Simulation summary

A two-dimensional (2D) nanosheet of VTe2 (on the lattice of MoTe2) was studied in PBEsol, where its average nearest-neighbour interatomic distance equals 2.672 Å, its vertical distance between the top and bottom atoms equals 3.521 Å and its average V-site bond length (6 nearest neighbors) equals 2.672 Å. TlBiSe2 (space group No. 166) (+1% biaxial strain in the (0001) plane) was studied in SevenNet-l3i5 (machine-learned potential), where its strain energy equals 0.900 meV atom⁻¹ and its mean in-plane stress σ∥ (positive = tensile) equals 0.470 GPa. Within PBE, TaNbB2 (space group No. 38) (+1% uniaxial strain along [100]) is found to have a N(E) within ~0.2 eV of EF of 0.228 states/eV per atom, a strain energy of 1.527 meV atom⁻¹ and a σ_uniaxial (tensile > 0) of 4.525 GPa. AgLiSb2F12 (space group No. 166) was studied in PBE (remark: doubtful: it includes the strain energy of another functional's geometry), where its formation energy per atom equals -2.26 eV/atom. Within LDA, Cu2SSe (space group P3m1) (+1.5% biaxial strain in the (0001) plane) is found to have a N(E) within ~0.4 eV of EF of 0.317 states/eV per atom, a strain energy of 4.528 meV atom⁻¹ and a mean in-plane stress σ∥ (positive = tensile) of 2.976 GPa. TiSe2O6 (space group P21/c) (+1.5% biaxial strain in the (100) plane) was studied in r2SCAN+D3(BJ)-ATM, where its average volume per atom equals 14.2 Å^3/atom. In the lab, unstrained TiSe2O6 (P21/c) shows a volume of 13.75 Å³/atom (diffraction). A two-dimensional (2D) nanosheet of Zr2VWSe8 (+1.2% biaxial strain in its plane) was studied in PBE (remark: not the ground state), where its electron work function equals 5.21 eV. Li5TaO5 (space group No. 12) was studied in PBE, where its shortest center-to-vertex distance in the Ta coordination polyhedron equals 1.996 Å and its distance from Ta to its farthest first-shell neighbor equals 2.012 Å. Within PBE, Mn3Fe3Sn2 (space group No. 99) is found to have an average volume per atom of 14.4 Å^3/atom. Within r2SCAN, Sc3GaAl2N6 (space group No. 38) (-2.4% biaxial strain in the (100) plane) is found to have a calculated band gap Eg of 1.93 eV. Within PET-MAD-S 1.6 (machine-learned potential), GeSi7 (space group Amm2) (-0.5% biaxial strain in the (100) plane) is found to have an average volume per atom of 20.3 Å^3/atom. Within PBE, Fe2GaN3 (space group Imm2) is found to have an average volume per atom of 10.3 Å^3/atom. Pt3Ni3Ge2Si (space group Pm) (-3% biaxial strain in the (001) plane) was studied in PBEsol, where its unit-cell edge length a equals 6.052 Å, its lattice parameter b equals 3.369 Å, its c-axis length equals 6.437 Å, its D_calc equals 13.29 g/cm3, its average nearest-neighbour interatomic distance equals 2.339 Å and its shortest center-to-vertex distance in the Ge coordination polyhedron equals 2.290 Å. Sr2Ga3Al5 (space group No. 3) (at 3 GPa) was studied in PBEsol, where its calculated band gap Eg equals 0.00 eV. Within PBEsol, SiGe (space group No. 51) (-1.2% biaxial strain in the (100) plane) is found to have an average volume per atom of 21.1 Å^3/atom. Within PW91, HgZnS2 (space group No. 156) (-0.8% uniaxial strain along [0001]) is found to have a calculated direct gap Eg,dir of 0.696 eV. SrAl2ZrO6 (space group No. 123) was studied in PBEsol, where its average volume per atom equals 10.0 Å^3/atom. Within PET-OMat-S (machine-learned potential), Ba2CuMoSe6 (space group No. 87) (remark: without LO-TO splitting) is found to have a maximum zone-center phonon frequency (no LO-TO splitting) of 200 cm^-1. Within PBEsol, FeWN2 (space group P-6m2) is found to have a unit-cell edge length a of 2.841 Å, a c-axis length of 10.64 Å, a D_calc of 11.95 g/cm3 and an average nearest-neighbour interatomic distance of 2.110 Å. Pb3Si3N8 (space group No. 6) was studied in HSE06, where its calculated band gap Eg equals 1.31 eV. Within PBE, zincblende CuCl (-0.75% biaxial strain in the (110) plane) (remark: without LO-TO splitting) is found to have a maximum zone-center phonon frequency (no LO-TO splitting) of 142 cm^-1. In the lab, unstrained CuCl (F-43m) shows a highest zone-centre phonon of 173 cm⁻¹ (single crystal, 80 K, Raman). Within PBE, CdHg2S3 (space group P3m1) is found to have an average volume per atom of 26.7 Å^3/atom. Ti6CN5 (space group No. 12) was studied in MACE-MPA-0 (machine-learned potential), where its Voigt–Reuss–Hill shear modulus equals 189.2 GPa, its Young's modulus E in the Hill approximation equals 458.9 GPa, its Poisson's ratio νH in the Hill approximation equals 0.213, its longitudinal acoustic velocity (polycrystalline average) equals 9.858 km/s, its vt (polycrystal) equals 5.955 km/s and its θD from elastic constants equals 923.0 K. Within PBE, TiMn3O6 (space group R3) is found to have a net magnetization of 0.30 μ_B/atom. SrRuO3 (space group No. 140) was studied in r2SCAN, where its N(E) within ~0.2 eV of EF equals 0.250 states/eV per atom, its near-EF spin polarization equals -85.83 % and its maximum local spin moment equals 1.431 μ_B. Measurements on SrRuO3 (perovskite, Pnma) find an ordered moment of 1.4 μB (for Ru, neutron diffraction). rocksalt InP (space group No. 225) was studied in SevenNet-l3i5 (machine-learned potential), where its θD from elastic constants equals 259.5 K. In the lab, InP (zincblende, F-43m) shows a Debye temperature of 420 K (273 K, calorimetric). Within PBEsol, L12 Pt3Zn (space group Pm-3m) is found to have a N(E) within ~0.2 eV of EF of 0.850 states/eV per atom and a ⟨vF⟩ of 4.479 10⁵ m/s. Within rev-vdW-DF2, GeBiSb3Te7 (space group No. 156) is found to have a unit-cell edge length a of 4.325 Å, a c-axis length of 23.76 Å, a D_calc of 6.645 g/cm3 and an average nearest-neighbour interatomic distance of 3.043 Å. Within MACE-MPA-0 (machine-learned potential), Cd2InVO6 (space group No. 12) (+2% uniaxial strain along [001]) is found to have a strain energy of 3.125 meV atom⁻¹ and a σ_uniaxial (tensile > 0) of 4.164 GPa. Ta2Se8I (space group I422) (+0.8% biaxial strain in the (001) plane) was studied in PET-OMat-S (machine-learned potential), where its strain energy equals 0.354 meV atom⁻¹ and its mean in-plane stress σ∥ (positive = tensile) equals 0.244 GPa. rutile SnO2 (space group No. 136) (started as Imma) was studied in rigid-ion Morse (force field), where its second-order elastic constant C44 equals 125.5 GPa and its E − E_rutile equals 0.000 meV atom⁻¹. In experiments on it, the C44 is 103.7 GPa (single crystal). Fe2O3 (space group No. 167) (-1% uniaxial strain along [11-20]) was studied in PBE, where its average volume per atom equals 8.8 Å^3/atom. Measurements on unstrained Fe2O3 (R-3c) find a volume of 10.06 Å³/atom (diffraction).